c-boron nitride by r²SCAN+D4 -> volume 5.8 Å³/atom [lab value: volume = 5.91 Å³/atom (diffraction)]
NdVO4 (I41/amd), on the r2SCAN structure by B3LYP (remark: 4f levels left out) -> calculated band gap 4.81 eV [lab value: band gap = 3.72 eV (zircon, single crystal, optical absorption)]
FeSO4 (Pnma) by PBE0 (remark: in its own antiferromagnetic order) -> magnetic moment 0.00 μB/atom
marcasite-type ruthenium diarsenide, on the r2SCAN structure by an optimally tuned hybrid with spin-orbit coupling -> calculated band gap 0.71 eV [lab value: optical gap = 0.8 eV (powder, 295 K, approximate, diffuse reflectance)]
praseodymium hexaboride (Pm3̄m) by r²SCAN-L -> formation energy -0.52 eV/atom
AlV₄S₈ (F4̄3m) by HSEsol -> calculated least direct gap 1.49 eV
pentaniobium trisilicide (I4/mcm) by GGA-PBE -> volume 16.2 Å³/atom [lab value: volume = 16.03 Å³/atom (diffraction)]
alpha-iron by GGA-PBEsol -> volume 10.8 Å³/atom [lab value: volume = 11.73 Å³/atom (diffraction)]
monoclinic ZrO2 (P21/c) by MS2 -> lattice constant a 5.145 Å, lattice constant b 5.228 Å, lattice constant c 5.319 Å, cell angle β 99.44 degrees [lab value: a = 5.151, b = 5.212, c = 5.317 Å (high-resolution neutron powder diffraction, on the paper's own axes)]
Cs2Hg6S7 (P42nm) by AM05 -> lattice constant a 14.084 Å, lattice constant c 4.191 Å [lab value: a = 14.063, c = 4.189 Å (tetragonal, 215 K)]
anatase titanium dioxide (I4₁/amd) by PBE+D3 -> highest phonon at Γ with LO-TO splitting 837 cm⁻¹
K3SbS4 (Cmc21) by rVV10 -> lattice constant a 10.622 Å, lattice constant b 11.254 Å, lattice constant c 7.669 Å [lab value: a = 10.731, b = 11.279, c = 7.709 Å (powder, 295 K, synchrotron X-ray diffraction, on the paper's own axes)]
CeCu₂Si₂ (I4/mmm) by GGA-PBE -> elastic constant C33 189 GPa, elastic constant C44 91.9 GPa, elastic constant C66 66.1 GPa
AgAuTe₄ (P2/c) by DFT-LDA (remark: the same as without the splitting, since it is a metal in LDA) -> highest phonon at Γ with LO-TO splitting 171 cm⁻¹
rhombohedral titanium trifluoride by vdW-DF3-opt2 -> spin moment of Ti 0.71 μB
AlTi4N3 (P63/mmc) by rVV10 -> isotropic shear modulus 148 GPa, isotropic Young's modulus 354 GPa, isotropic Poisson's ratio 0.198, elastic constant C11 395 GPa, elastic constant C12 101 GPa, elastic constant C13 103 GPa [lab value: shear modulus = 127 GPa, Young's modulus = 310 GPa, Poisson's ratio = 0.22 (polycrystal, 295 K, ultrasonic pulse-echo)]